DFT results

According to DFT (PBEsol), Mg2Si2P3Sb (C2) (remark: without LO-TO splitting) has a highest-frequency Γ mode without LO–TO splitting of 470 cm-1.

At the hybrid DFT (HSE06) level, Cu2 Ga2 S1 Te3 (#5) (-1% biaxial strain in the (001) plane) shows a distance from Ga to its farthest first-shell neighbor of 2.640 angstrom and a lattice strain perpendicular to the (001) planes of 0.881 %.

According to GW (G0W0 from r2SCAN), F2 Ni1 O2 (#2) has a calculated smallest direct gap of 2.278 eV.

According to DFT (r2SCAN), Cd1 Mg2 S4 Zn1 (#82) has a frequency of the lowest Γ-point optical mode (negative values denote imaginary frequencies) of 81.95 cm-1, an average electronic part of the relative permittivity of 4.515, a long-wavelength refractive index n∞ averaged over polarisation directions of 2.125 and a linear birefringence (e-ray index minus o-ray index) of 0.010.

At the DFT (PBEsol) level, Ca2PdAu (Fm-3m) (-0.5% biaxial strain in the (110) plane) shows a frequency of the lowest Γ-point optical mode (negative values denote imaginary frequencies) of 55.83 cm-1.

According to DFT (r2SCAN), Cd3 O4 Sr1 (#221) (on the lattice of Cd3HgO4) (remark: without LO-TO splitting) has a highest-frequency Γ mode without LO–TO splitting of 483 cm-1.

According to r2SCAN+D3(BJ), As1 Be1 Li1 (#129) (+1.5% biaxial strain in the (100) plane) has a strain energy of 3.021 meV per atom and a direction-averaged in-plane stress σip (positive for tension) of 2.234 GPa.

According to PET-OMAD-S (machine-learned potential), Ge5 Pb1 Si2 (#25) has a volume per atom of 24 Å³/atom.

At the DFT (r2SCAN) level, Al4 N5 Sc1 (#119) (-1.5% uniaxial strain along [100]) shows a strain energy of 2.460 meV per atom and a σ (uniaxial, tension positive) of -4.566 GPa.

According to PET-OMat-S (machine-learned potential), Mo2 Sb1 Ti1 (#40) has a volume per atom of 17 Å³/atom.

According to hybrid DFT (HSE06), TiNH (F-43m) (on the lattice of ZrNH) has a calculated energy gap of 1.3 eV.

At the hybrid DFT (HSE06) level, K2NaAuO (P4/mmm) shows a lattice constant a of 5.386 angstrom, a unit cell dimension c of 4.502 angstrom, a crystal density of 3.994 g/cm³ and a mean nearest-neighbour distance of 2.680 angstrom.

According to DFT (PBEsol), B1 P1 Ta2 (#194) has a volume per atom of 14 Å³/atom.

According to SOGGA, Al1 Zn3 (#44) (remark: doubtful: it relaxed to a cell whose proportions differ from the given one's by over 8%) has a volume per atom of 15 Å³/atom.

At the MACE-MPA-0 (machine-learned potential) level, BaRhAg2 (R-3m) shows an enthalpy of formation of 0.0 eV atom⁻¹.

According to r2SCAN+D3(BJ), N2 O2 Se3 (#15) (remark: without LO-TO splitting) has a highest-frequency Γ mode without LO–TO splitting of 930 cm-1.

At the r2SCAN+rVV10+SOC level, CaTlInCl4 (Cm) shows a hole eff. mass (directional harmonic avg.) of 1.804 m_e.

As measured, Fe3Al (D03, Fm-3m) has an ordered moment of 2.14 μB (for Fe, the other Fe site, not Fe1). At the DFT (LDA) level, L12 Fe3Al shows a density of states within about 0.4 eV of the Fermi energy of 0.897 states/eV per atom, a spin polarization P close to the Fermi level of -25.69 % and a highest spin magnetic moment among all atomic sites of 2.223 μ_B.

According to optB86b-vdW, Hf2 O1 (#58) has a density of states within about 0.2 eV of the Fermi energy of 0.311 states/eV per atom.

At the DFT (LDA) level, MgCrO4 (I41/amd) (remark: doubtful) shows a CBM effective mass of 1.44 m_e.

As measured, Al1 Co2 Mn1 (Fm-3m) has a saturation moment per atom of 1.01 μB (bulk). According to DFT (PBEsol), Al1 Co2 Mn1 (#123) has a net magnetization of 1.0 μB/atom.

According to DFT (PBEsol), NiSi (I41/amd) has a ρλ figure of merit for basal-plane transport of 7.382 10⁻¹⁶ Ω m² and a ρλ figure of merit for c-axis transport of 9.976 10⁻¹⁶ Ω m².

According to DFT (LDA), Al2 As1 In2 Sb3 (#115) has a volume per atom of 29 Å³/atom.

According to r2SCAN+SOC, As1 Ca4 P2 Rb1 (#123) has a hole eff. mass (directional harmonic avg.) of 0.598 m_e.

At the DSH level, Ca4 Nb2 O9 (#176) shows a calculated energy gap of 7.2 eV.

According to DFT (PBEsol), TaVGe2Si2 (Amm2) has a density of states within about 0.2 eV of the Fermi energy of 0.356 states/eV per atom, an arithmetic mean of the Voigt and Reuss shear moduli of 129.8 GPa, a Young's modulus E in the Hill approximation of 310.1 GPa, a directionally averaged bare plasma frequency of 5.038 eV, a directionally averaged resistivity–mean free path product of 12.82 10⁻¹⁶ Ω m² and a Poisson's ratio from the Hill-averaged bulk and shear moduli of 0.195.

According to DFT (r2SCAN), Hf1 O4 Pt1 (#109) has an enthalpy of formation of -2.1 eV atom⁻¹.

In the lab, SnS2 (P-3m1) shows a thermal conductivity of 3.45 W/(m K) (nanostructure, 16 nm, in the basal plane, 295 K, microfabricated thermoelectric measurement platform). At the r2SCAN+D3(BJ) level, berndtite (SnS2) (#164) (+0.75% shear strain between [1-100] and [0001]) (remark: doubtful: the differences between the cells may be largely numerical noise or rounding) shows a κL,c(300 K) of 2.173 W/m-K.

According to DFT (r2SCAN), Al2 B2 Ga1 P5 (#8) has a hole eff. mass (directional harmonic avg.) of 0.324 m_e, a maximum phonon frequency at Γ (simulation cell) of 686.6 cm-1 and a ΔE_mix vs. Imm2 Al3B2P5 and Imm2 Ga3B2P5 of -1.327 meV per atom.

According to PET-MAD-S 1.6 (machine-learned potential), Cd2 Ti1 (#129) has an enthalpy of formation of 0.0 eV atom⁻¹.

In experiments on N4 Zr3 (Pnma), the Young's modulus is 171.5 GPa (film, mean of five paired hardness and modulus readings). At the PET-OMAD-S (machine-learned potential) level, N4 Zr3 (#12) shows an arithmetic mean of the Voigt and Reuss shear moduli of 113.8 GPa, a Young's modulus E in the Hill approximation of 283.9 GPa, a Poisson's ratio from the Hill-averaged bulk and shear moduli of 0.248, a longitudinal wave speed cL in a polycrystal of 7.595 km s⁻¹, an aggregate shear-wave velocity VS of 4.397 km s⁻¹ and a θD from the mean sound velocity of 613.4 K.

According to r2SCAN+rVV10, Cr1 Cu2 S4 (#121) has a frequency of the lowest Γ-point optical mode (negative values denote imaginary frequencies) of 98.70 cm-1.